First-principles data

| Compound | Space group | System | Functional | Remark | Result | lab value |
|---|---|---|---|---|---|---|
| rhombohedral Sb2Se2Te | R3m | phosphorus on the antimony site (next to 3 Se and 3 Te), 1 in every 14 substituted | SCAN | doubtful: it includes the strain energy of another functional's geometry | substitution energy E_sub 0.8 eV | - |
| Mo2PtC | P-3m1 | S substituting for C, 1 in 9 | HSE06 hybrid DFT | - | substitution energy E_sub 2.2 eV | - |
| cubic Ti3Ga | Pm-3n | - | HISS | - | electronic density of states near the Fermi level (within about 0.4 eV) 0.930 states/eV per atom | - |
| hexagonal IrAl3 | P6_3/mmc | gallium on the iridium site, 25% Ga doping | HSE06 hybrid DFT | - | electronic density of states near the Fermi level (within about 0.4 eV) 0.294 states/eV per atom | - |
| trigonal ordered Hf0.125Ti1.875ZnN | P3m1 | - | r²SCAN+SOC | - | electronic density of states near the Fermi level (within about 0.4 eV) 0.483 states/eV per atom | - |
| cubic Ru3Sn7 | Im-3m | iron on the tin site (7-fold site), 1 in every 28 substituted | DFT (PBEsol) | doubtful: the moment doesn't fit the electron count, so bands are partly filled on this k-mesh | net spin magnetisation per cell 3.25 Bohr magnetons; largest on-site spin moment 2.871 Bohr magnetons | - |
| tetragonal Nb5W3 | P4/mmm | (110) surface, 9.1 Å thick film | r2SCAN meta-GGA | - | average distance from each atom to its closest neighbor 2.708 Å; extent of the slab's atomic coordinates along the surface normal 6.805 Å; separation of the closest pair of atoms 2.688 Å | - |
| HfRuRhIn | F-43m | neutral Ru-on-Hf antisite, 32-atom cell, from the pure elements | DFT (PBEsol) | - | energy of formation 3.8 eV | - |
| orthorhombic Al7P6As | Imm2 | tin on the aluminum site (site 1 of 4), 1 in every 14 substituted | r2SCAN meta-GGA | - | computed largest gap near E_F 1.769 eV; computed ε(lowest unoccupied) − ε(highest occupied) 0.000 eV | - |
| hexagonal BaLaPt8B2 | P6/mmm | neutral boron-on-platinum antisite defect (6-fold site), 36-atom host supercell | r2SCAN meta-GGA | - | mean outward NN displacement Δr around the defect -0.051 Å; largest atomic shift in the host crystal 0.102 Å | - |
| YbBi2O4Br | P4/mmm | - | r2SCAN meta-GGA | - | unit-cell edge length a 3.875 Å; length of lattice vector c 9.184 Å | a = 3.849, c = 9.13 Å (diffraction) |
| monoclinic LaYO4 | Cm | (010) surface, 7.9 Å thick film | EV93 | - | conduction band minimum below the vacuum level 1.3 eV | - |
| tetragonal NiAu | P4/nmm | (001) surface, 13.9 Å thick film | HSE06 hybrid DFT | - | magnetization M 0.4 μ_B/atom | - |
| tetragonal Sc3Ir2Sn | P4/mmm | - | optPBE-vdW | - | electronic density of states near the Fermi level (within about 0.4 eV) 0.502 states/eV per atom | - |
| monoclinic Na2US3 | C2/m | (010) surface, 5.9 Å thick film | DFT (PBEsol) | - | magnetization M 0.3 μ_B/atom | - |
| monoclinic ordered Ga0.6Al0.4P0.8Sb0.2 | Cm | - | PET-MAD-S 1.6 (machine-learned potential) | - | lowest optical-branch frequency at the BZ center (negative for an imaginary mode) 67.97 1/cm | - |
| tetragonal Mg4IrCu | P4/mmm | (110) surface, 9.1 Å thick film | r2SCAN meta-GGA | - | average distance from each atom to its closest neighbor 2.619 Å; extent of the slab's atomic coordinates along the surface normal 6.996 Å; separation of the closest pair of atoms 2.561 Å | - |
| tetragonal ordered Hf0.5Zr0.5Pd6In | I4/mmm | - | PET-OMat-S (machine-learned potential) | - | bulk modulus K 153 GPa | - |
| monoclinic TaW3S3Se5 | Cm | - | BEEF-vdW | - | electronic density of states near the Fermi level (within about 0.4 eV) 0.309 states/eV per atom | - |
| Cu2CdSnS2Se2 | C2 | Pb substituting for Sn, 1 in 4 | HSE06 hybrid DFT | - | substitution energy E_sub 0.9 eV | - |
| TaNb2VN4 | P3m1 | (11-20) surface, 5.8 Å film | r2SCAN meta-GGA | - | magnetization M 0.0 μ_B/atom | - |
| tetragonal Hf2PtAl2 | P4/mbm | - | LAK | - | electronic density of states near the Fermi level (within about 0.4 eV) 0.337 states/eV per atom | - |
| trigonal Sr3NbTi2O9 | P-3m1 | neutral oxygen vacancy (next to 2 Ti), 30-atom host supercell | r2SCAN meta-GGA | - | electronic density of states near the Fermi level (within about 0.4 eV) 0.292 states/eV per atom | - |
| brownmillerite Ba2In2O5 | - | aluminum on the indium site (4-fold site), 1 in every 8 substituted | HSE06 hybrid DFT | doubtful: it includes the strain energy of another functional's geometry | substitution energy E_sub -4.0 eV | - |